Computed values

CdZnSe2 (space group R3m), on the lattice of CdZnS2 by DFT (PBE) → theoretical band gap 0.94 eV; vs experiment: unstrained CdZnSe2 (alloy, F-43m): band gap = 2.1 eV (experimental value quoted from Adachi's 2009 compilation)
WMoSeTe3 (space group P3m1), +2.4% biaxial strain in the (0001) plane by GW (G₀W₀@PBE) → theoretical band gap 0.66 eV
BaAl2ZrO6 (space group P4/mmm) by rSCAN → theoretical band gap 2.09 eV
In4Al2As5Sb (space group Cm) by optB88-vdW → theoretical band gap 0.00 eV
KBe2BO3F2 (space group R32), started as C2 by PBE+D3 → theoretical band gap 6.21 eV; vs experiment: optical gap = 8.43 eV (UV absorption edge)
WMoS2Se2 (space group P-6m2) by LDA (VWN) → theoretical band gap 0.58 eV; vs experiment: WMoS2Se2 (alloy, P63/mmc): optical gap = 1.74 eV (nanostructure, UV-Vis absorbance)
Zn2SiO4 (space group I4/mmm) by DFT (r2SCAN) → theoretical band gap 2.08 eV; vs experiment: Zn2SiO4 (willemite, R-3): band gap = 5.4 eV
Tl2HCl (space group P4/mbm) by WC → theoretical band gap 0.87 eV